When Sc4IrPt2Zn (R-3m) is calculated with vdW-DF-C09, the density of states within about 0.4 eV of the Fermi level is 0.601 states/eV per atom. When AuCu2Sn3 (P-3m1) is calculated with DFT-HSE06, the density of states within about 0.4 eV of the Fermi level is 0.267 states/eV per atom. When Nb substituting for V in alpha-Sr2VO4 (I4/mmm) (1 in 5) is calculated with DFT-r2SCAN, the density of states within about 0.4 eV of the Fermi level is 0.149 states/eV per atom, the spin polarisation near the Fermi level is 95.48 %, the net spin moment of the cell is 5 μB and the largest spin moment on one atom is 1.001 μB. We ran DFT-PBEsol on Ti₂In₂P (titanium indium phosphide) (R3̄m, No. 166) and found that its density of states within about 0.4 eV of the Fermi level is 0.674 states/eV per atom. We ran rev-vdW-DF2 on SrCa3Zn2 (P4mm) and found that its density of states within about 0.4 eV of the Fermi level is 0.849 states/eV per atom. We ran DFT-r2SCAN on the Zr-Co-Ni compound Zr₂Co₂Ni (Immm, No. 71) and found that its density of states within about 0.4 eV of the Fermi level is 1.076 states/eV per atom. When the point defect W_Hf in AsHf₂P (R3̄m, No. 166) (substituted fraction x = 1/32) is calculated with SOGGA, the density of states within about 0.4 eV of the Fermi level is 0.383 states/eV per atom. We ran rev-vdW-DF2 on 2H-NbSe₂ and found that its density of states within about 0.4 eV of the Fermi level is 0.735 states/eV per atom. When TaNbN₂ (tantalum niobium nitride) (P321, No. 150) is calculated with DFT (LDA), the density of states within about 0.4 eV of the Fermi level is 0.140 states/eV per atom. When the neutral point defect V_La in La₂Ir₄RhGe₃ (lanthanum iridium rhodium germanide) (P4̄m2, No. 115) (30 atoms/cell) is calculated with DFT-r2SCAN, the density of states within about 0.4 eV of the Fermi level is 0.557 states/eV per atom. When the point defect Ge_Bi in Mg-Ag-Bi compound MgAgBi (P4/nmm, No. 129) (substituted fraction x = 1/8) is calculated with DFT-r2SCAN, the density of states within about 0.4 eV of the Fermi level is 0.207 states/eV per atom. When the neutral point defect V_Sn (10-fold site) in Ag-Sn compound AgSn₅ (Fmmm, No. 69) (24 atoms/cell) is calculated with DFT-r2SCAN (remark: doubtful: it relaxed to a cell whose proportions differ from the given one's by over 8%), the density of states within about 0.4 eV of the Fermi level is 0.488 states/eV per atom. We ran HSE12s on the point defect Sn_In in Hf₃InN (hafnium indium nitride) (Cmcm, No. 63) (substituted fraction x = 1/6) and found that its density of states within about 0.4 eV of the Fermi level is 0.388 states/eV per atom. As measured, LaMn7O12 (C2/m) has an ordered moment of 3.86 μB (for Mn, the largest, on the A-site manganese, at 1.5 K, by neutron diffraction, on a powder). We ran DFT-PBEsol on LaMn7O12 (Im-3) and found that its density of states within about 0.4 eV of the Fermi level is 0.460 states/eV per atom, its spin polarisation near the Fermi level is -24.43 % and its largest spin moment on one atom is 3.429 μB. We ran rev-vdW-DF2 on Co₂GePt₂Si (P4mm, No. 99) and found that its density of states within about 0.4 eV of the Fermi level is 0.977 states/eV per atom, its spin polarisation near the Fermi level is -23.08 % and its largest spin moment on one atom is 0.294 μB. When ZrPt₂Se₆ (zirconium platinum selenide) (P3̄m1, No. 164) is calculated with DFT (LDA), the density of states within about 0.4 eV of the Fermi level is 0.183 states/eV per atom. When the Au-Sn compound Au₅Sn (R32, No. 155) is calculated with mBEEF, the density of states within about 0.4 eV of the Fermi level is 0.274 states/eV per atom. When the neutral point defect V_Ge (site 2 of 3) in La₂PdCu₃Ge₄ (lanthanum palladium copper germanide) (P4̄m2, No. 115) (30 atoms/cell) is calculated with DFT-PBEsol, the density of states within about 0.4 eV of the Fermi level is 0.469 states/eV per atom. We ran HSE03 on the neutral point defect V_Ti (14-fold site) in Ge₂SiTi₅ (Fmmm, No. 69) (32 atoms/cell) and found that its density of states within about 0.4 eV of the Fermi level is 0.795 states/eV per atom. We ran DFT (LDA) on F substituting for B in V3B2 (P4/mbm) (1 in 12) and found that its density of states within about 0.4 eV of the Fermi level is 0.427 states/eV per atom. When Fe substituting for Co (site 2 of 3) in Ti2Co3Sn2 (R3m) (1 in 12) is calculated with DFT (LDA), the density of states within about 0.4 eV of the Fermi level is 0.661 states/eV per atom, the spin polarisation near the Fermi level is 19.19 %, the net spin moment of the cell is 3.217 μB and the largest spin moment on one atom is 0.576 μB. We ran rVV10 on Cd substituting for Al in PdGa4Al (I4/mcm) (12.5% Cd) and found that its density of states within about 0.4 eV of the Fermi level is 0.304 states/eV per atom. When Ti substituting for W in Ta3W (P4/mmm) (1 in 8) is calculated with DFT-PBEsol, the density of states within about 0.4 eV of the Fermi level is 1.105 states/eV per atom. We ran DFT-PBEsol on a vanadium atom occupying a Sc lattice site in AsSc₂Se (P6₃/mmc, No. 194) (substituted fraction x = 1/16) and found that its density of states within about 0.4 eV of the Fermi level is 0.415 states/eV per atom, its spin polarisation near the Fermi level is -0.81 %, its net spin moment of the cell is 1.636 μB and its largest spin moment on one atom is 1.807 μB. We ran DFT-PBEsol on H substituting for O in Zr3O (P6322) (1 in 6) and found that its density of states within about 0.4 eV of the Fermi level is 0.742 states/eV per atom. When the point defect Sn_Al (site 4 of 4) in W-Mo-Cu-Al compound WMoCuAl₉ (P312, No. 149) (substituted fraction x = 1/27) is calculated with DFT-PBEsol, the density of states within about 0.4 eV of the Fermi level is 0.467 states/eV per atom. When Br₁₂CSc₇ (R3, No. 146) is calculated with DFT-r2SCAN (remark: doubtful: a missing or small moment may come from starting with too little spin, or none), the density of states within about 0.4 eV of the Fermi level is 0.388 states/eV per atom. We ran DFT-PBEsol on the neutral point defect V_Rh in Rh-Ni-Zn-In compound Rh₄NiZnIn₂ (P4/mmm, No. 123) (32 atoms/cell) and found that its density of states within about 0.4 eV of the Fermi level is 0.785 states/eV per atom, its spin polarisation near the Fermi level is -31.16 %, its net spin moment of the cell is 6.218 μB and its largest spin moment on one atom is 0.830 μB. When the point defect Rh_Ir (next to 6 Gd and 3 In) in Gd-Ir-In compound GdIrIn (P31m, No. 157) (substituted fraction x = 1/9) is calculated with DFT-PBEsol, the density of states within about 0.4 eV of the Fermi level is 0.701 states/eV per atom, the spin polarisation near the Fermi level is -3.98 %, the net spin moment of the cell is 63.55 μB and the largest spin moment on one atom is 6.988 μB. We ran DFT-HSE06 on In substituting for Hg (4-fold site) in Cs5Hg19 (I4/m) (1 in 19) and found that its density of states within about 0.4 eV of the Fermi level is 0.385 states/eV per atom. We ran DFT-r2SCAN on the point defect Ag_Ca in CaTiSb₂ (calcium titanium antimonide) (R3m, No. 160) (substituted fraction x = 1/7) and found that its density of states within about 0.4 eV of the Fermi level is 0.425 states/eV per atom. When CsTlTaCl6 (P3m1) is calculated with vdW-DF-C09, the density of states within about 0.4 eV of the Fermi level is 0.728 states/eV per atom.